Task: estimate the r²SCAN+rVV10 result for Ag<sub>2</sub>CdSnTe<sub>4</sub> (space group I4/mmm) (spin polarization neglected).
Answer: density 7.45 g/cm³, cohesive energy 2.82 eV/atom and states at Fermi level 0.445 per eV per atom

Task: estimate the r²SCAN+rVV10 result for TlMo<sub>3</sub>Se<sub>3</sub> (space group P6<sub>3</sub>/m).
Answer: volume 22.4 Å³ per atom

Task: estimate the r²SCAN+U result for MnV(BO3)2 (space group R-3).
Answer: largest atomic moment 4.25 μB, magnetisation 0.00 T and lead of parallel spins over the best other order -3 meV per magnetic atom

Q: What does DFT (r2SCAN) give for YB8 (space group R-3m)?
A: The volume is 8.1 Å³ per atom.

Q: What does r²SCAN+D3 give for La<sub>3</sub>BiO<sub>4</sub>Cl<sub>4</sub> (space group P4mm)?
A: The density is 6.00 g/cm³ and the energy above competing phases is -5 meV/atom.

Q: What does hybrid DFT (HSE06) give for Li2CuN (space group Cmcm)?
A: The net magnetic moment is 0.00 μB per atom.

Q: What does DFT (r2SCAN) give for LiPaO<sub>3</sub> (space group Pnma)?
A: The bulk modulus is 130 GPa.

Task: estimate the r²SCAN+U result for lithiated spinel LiMnO<sub>2</sub>.
Answer: net magnetic moment 0.00 μB per atom

Task: estimate the DFT (PBE) result for TlCaI<sub>3</sub> (space group Cmcm).
Answer: formation energy -1.25 eV per atom

Task: estimate the PBEsol, at the excited state's structure result for double perovskite Cs<sub>2</sub>LiLuCl<sub>6</sub>.
Answer: depth of Ce³⁺'s 5d level below the conduction band 1.50 eV

Task: estimate the DFT (r2SCAN) result for NbW (space group Fd-3m).
Answer: density 13.73 g/cm³, energy above competing phases -17 meV/atom, cohesive energy 7.26 eV/atom and states at Fermi level 0.65 per eV per atom

Task: estimate the r²SCAN+rVV10 result for imiterite (Ag<sub>2</sub>HgS<sub>2</sub>).
Answer: formation energy -0.17 eV per atom

Q: What does DFT (PBE) give for MnCrSe<sub>2</sub> (space group P-3m1)?
A: The volume is 18.4 Å³ per atom.

Q: What does DFT (r2SCAN) give for SrCa<sub>2</sub>SiH<sub>2</sub> (space group Pnma)?
A: The energy above competing phases is 33 meV/atom.

Q: What does PBE+U give for MgMnO<sub>2</sub>(OH)<sub>2</sub> (space group Fdd2)?
A: The density is 3.73 g/cm³.

Task: estimate the a learned potential result for Li<sub>2</sub>Ga<sub>2</sub>O(BO<sub>3</sub>)<sub>2</sub> (space group C2) (pair: Ga Li).
Answer: cost of the cheapest exchange of two atoms by a learned potential, in cells that it relaxed and DFT didn't 3.09 eV and height of the lowest other order in the smallest cells, or in any if it lies clearly below the crystal, by a learned potential, in cells that it relaxed and DFT didn't 126 meV per atom

Q: What does DFT (PBE) give for TaRe<sub>2</sub> (space group I4/mmm)?
A: The volume is 16.0 Å³ per atom.

Task: estimate the DFT (r2SCAN) result for C15 ZrNi<sub>2</sub>.
Answer: formation energy -0.39 eV per atom

Q: What does r²SCAN+rVV10 give for Tl<sub>2</sub>TiO<sub>3</sub> (space group Pnma)?
A: The net magnetic moment is 0.00 μB per atom.

Task: estimate the r²SCAN+rVV10 result for Mn<sub>2</sub>PN<sub>3</sub> (space group P1).
Answer: formation energy -0.55 eV per atom

Q: What does G0W0 from r²SCAN give for NaIn<sub>4</sub>Br<sub>5</sub> (space group Immm)?
A: The theoretical excess of the least direct gap over the band gap by G0W0, before the exciton is 0.61 eV.

Task: estimate the r²SCAN+D3 result for TeSe2 (space group C2).
Answer: formation energy -0.01 eV per atom

Task: estimate the r²SCAN+rVV10 result for KGdSiTe<sub>4</sub> (space group P2<sub>1</sub>).
Answer: density 5.07 g/cm³, energy above competing phases 8 meV/atom and cohesive energy 3.83 eV/atom

Q: What does r²SCAN+rVV10 give for OsTe<sub>2</sub> (space group Pa-3)?
A: The volume is 22.0 Å³ per atom.
As measured, it has a volume of 21.81 Å³/atom (diffraction).

Task: estimate the r²SCAN+rVV10 result for Zr<sub>3</sub>Be<sub>4</sub>As (space group R-3m).
Answer: shear modulus 89.6 GPa and Young's modulus 218 GPa

Q: What does r²SCAN+U give for V<sub>4</sub>NF<sub>5</sub> (space group C2)?
A: The theoretical least direct gap is 1.06 eV.

Q: What does DFT (PBE) give for Nb<sub>2</sub>AsN (space group P6<sub>3</sub>/mmc)?
A: The shear modulus is 77 GPa and the Young's modulus is 206 GPa.

Q: What does DFT (r2SCAN) give for BiAsO<sub>3</sub> (space group P2<sub>1</sub>/m)?
A: The theoretical band gap is 2.68 eV.

Q: What does r²SCAN+rVV10 give for V8O7F2 (space group P-3m1)?
A: The largest atomic moment is 2.12 μB, the magnetisation is 0.00 T and the lead of parallel spins over the best other order is -420 meV per magnetic atom.

Task: estimate the DFT (r2SCAN) result for wolframite InTaO<sub>4</sub> (space group P2/c).
Answer: theoretical least direct gap 4.45 eV

Task: estimate the DFT (PBE) result for NaCaP (space group P-62m).
Answer: formation energy -0.81 eV per atom

Q: What does DFT (r2SCAN) give for CaGeF<sub>6</sub> (space group Pna2<sub>1</sub>)?
A: The volume is 14.0 Å³ per atom.